revPBE+D3(BJ) gives CsCl-type LaHg a stiffness matrix element C44 of 31.04 GPa, a Voigt-Reuss-Hill Poisson ratio ν_VRH of 0.355, a longitudinal sound speed in the polycrystalline material of 2.802 km s⁻¹, a transverse acoustic velocity v_T in polycrystalline form of 1.327 km s⁻¹ and an elastic Debye temperature θ_D of 145.3 K.
PET-OMAD-S (machine-learned potential) predicts that PdPtSbSn in No. 156 has a stiffness matrix element C44 of 49.21 GPa, a Voigt-Reuss-Hill Poisson ratio ν_VRH of 0.354, a longitudinal sound speed in the polycrystalline material of 3.916 km s⁻¹, a transverse acoustic velocity v_T in polycrystalline form of 1.860 km s⁻¹ and an elastic Debye temperature θ_D of 229.1 K.
SevenNet-0+D3(BJ) (machine-learned potential) gives CdHfO3 in No. 161 a stiffness matrix element C44 of 73.60 GPa, a Voigt-Reuss-Hill Poisson ratio ν_VRH of 0.320, a longitudinal sound speed in the polycrystalline material of 5.491 km s⁻¹, a transverse acoustic velocity v_T in polycrystalline form of 2.827 km s⁻¹ and an elastic Debye temperature θ_D of 402.1 K.
PET-MAD-S 1.6+D3(BJ) (machine-learned potential) predicts that w-BN in P63mc has a stiffness matrix element C44 of 319.6 GPa, a Voigt-Reuss-Hill Poisson ratio ν_VRH of 0.116, an empirical-model Hv of 57.54 GPa, a longitudinal sound speed in the polycrystalline material of 15.78 km s⁻¹, a transverse acoustic velocity v_T in polycrystalline form of 10.40 km s⁻¹ and an elastic Debye temperature θ_D of 1881 K. Experimentally, it has a Knoop hardness of 33.3 GPa (Knoop microhardness), a longitudinal speed of sound of 16000 m/s (wurtzite, orientational average, inelastic X-ray scattering), a transverse speed of sound of 11450 m/s (wurtzite, orientational average, inelastic X-ray scattering) and a Debye temperature of 1460 K (w-BN (wurtzite)). Experimentally, BN (cubic, F-43m) has a Poisson's ratio of 0.121 (298 K, isotropic aggregate average from single-crystal elastic constants).
EAM (force field) gives AgAuAl in No. 160 (remark: doubtful: it relaxed to a cell whose proportions differ from the given one's by over 8%) a stiffness matrix element C44 of 19.09 GPa, a Voigt-Reuss-Hill Poisson ratio ν_VRH of 0.390, a longitudinal sound speed in the polycrystalline material of 3.771 km s⁻¹, a transverse acoustic velocity v_T in polycrystalline form of 1.600 km s⁻¹ and an elastic Debye temperature θ_D of 209.7 K.
DFT-PBE predicts that rock-salt HfN has a stiffness matrix element C44 of 120.7 GPa, a Voigt-Reuss-Hill Poisson ratio ν_VRH of 0.254, a longitudinal sound speed in the polycrystalline material of 5.948 km s⁻¹, a transverse acoustic velocity v_T in polycrystalline form of 3.416 km s⁻¹ and an elastic Debye temperature θ_D of 498.3 K. In the lab, HfN (Fm-3m) shows a C44 of 150 GPa (rock salt), a Poisson's ratio of 0.25 (cubic) and a Debye temperature of 421 K (B1, calorimetric, computed per mole of metal atoms only, low-temperature specific heat).
PET-MAD-S 1.6 (machine-learned potential) gives InBSb2 in No. 160 a stiffness matrix element C44 of 28.49 GPa, a Voigt-Reuss-Hill Poisson ratio ν_VRH of 0.273, an empirical-model Hv of 4.279 GPa, a longitudinal sound speed in the polycrystalline material of 3.900 km s⁻¹, a transverse acoustic velocity v_T in polycrystalline form of 2.178 km s⁻¹ and an elastic Debye temperature θ_D of 244.8 K.
PET-OMAD-S (machine-learned potential) predicts that Ga3PAs2 in No. 156 has a stiffness matrix element C44 of 33.17 GPa, a Voigt-Reuss-Hill Poisson ratio ν_VRH of 0.264, an empirical-model Hv of 5.788 GPa, a longitudinal sound speed in the polycrystalline material of 4.915 km s⁻¹, a transverse acoustic velocity v_T in polycrystalline form of 2.783 km s⁻¹ and an elastic Debye temperature θ_D of 329.8 K.
SevenNet-l3i5 (machine-learned potential) gives SrSnHf2O6 in No. 123 a stiffness matrix element C44 of 58.31 GPa, a Voigt-Reuss-Hill Poisson ratio ν_VRH of 0.291, a longitudinal sound speed in the polycrystalline material of 5.928 km s⁻¹, a transverse acoustic velocity v_T in polycrystalline form of 3.221 km s⁻¹ and an elastic Debye temperature θ_D of 441.7 K.
MACE-MPA-0 (machine-learned potential) predicts that Ir3NiSi4 in No. 146 has a stiffness matrix element C44 of 70.71 GPa.
MACE-MPA-0 (machine-learned potential) gives Mg5S3Se2 in No. 160 a stiffness matrix element C44 of 16.39 GPa.
PET-OMat-S (machine-learned potential) gives NiRhAsBi in P3m1 a stiffness matrix element C44 of 27.77 GPa, a Voigt-Reuss-Hill Poisson ratio ν_VRH of 0.409, a longitudinal sound speed in the polycrystalline material of 3.757 km s⁻¹, a transverse acoustic velocity v_T in polycrystalline form of 1.471 km s⁻¹ and an elastic Debye temperature θ_D of 188.9 K.